DFT results

Within DFT (LDA), Ba3Sn2As4 (No. 14) (ε_[001] = +3.6%, uniaxial) is found to have a volume of 32 A^3/atom. Experimentally, unstrained Ba3Sn2As4 (P21/c) has a volume of 32.65 Å³/atom (diffraction).

Within DFT-PBEsol, bismuth phosphate (BiPO4) (No. 63) is found to have a volume of 13 A^3/atom. As measured, BiPO4 (P21/m) has a volume of 13.44 Å³/atom (diffraction).

Within DFT-PBE, Ba4SnZr5O15 (Cmmm) is found to have a volume of 15 A^3/atom.

B2 TiZn ((001) biaxial strain, ε = +0.8%) was studied in DFT-PBEsol, where its volume equals 15 A^3/atom.

Ta2CSi (R-3m) was studied in DFT-PBEsol, where its volume equals 14 A^3/atom.

Within DFT-PBEsol, Bi2Al4O9 (No. 55) ((001) biaxial strain, ε = +2%) is found to have a volume of 12 A^3/atom. Measurements on unstrained Bi2Al4O9 (Pbam) find a volume of 11.87 Å³/atom (diffraction).

Within DFT-PBEsol, AuAg2Cu2In7 (No. 3) is found to have a volume of 20 A^3/atom.

Within PET-OMat-S+D3(BJ) (machine-learned potential), Li3CuO3 (No. 136) ((001) biaxial strain, ε = -1.5%) is found to have a volume of 9 A^3/atom.

hexagonal barium titanate (ε_[0001] = +2%, uniaxial) was studied in DFT-PBE, where its volume equals 14 A^3/atom. In the lab, unstrained BaTiO3 (P63/mmc) shows a volume of 13.21 Å³/atom (296 K, diffraction).

Within rev-vdW-DF2, ordered NbWSe2.5Te1.5 (No. 156) is found to have a volume of 23 A^3/atom.

Within WC, TiCrAlC (No. 164) ((0001) biaxial strain, ε = -2%) is found to have a volume of 12 A^3/atom.

Within PET-OMat-S (machine-learned potential), ordered In0.5Al0.5GaS3 (No. 8) (ε_[010] = +1.5%, uniaxial) is found to have a volume of 21 A^3/atom.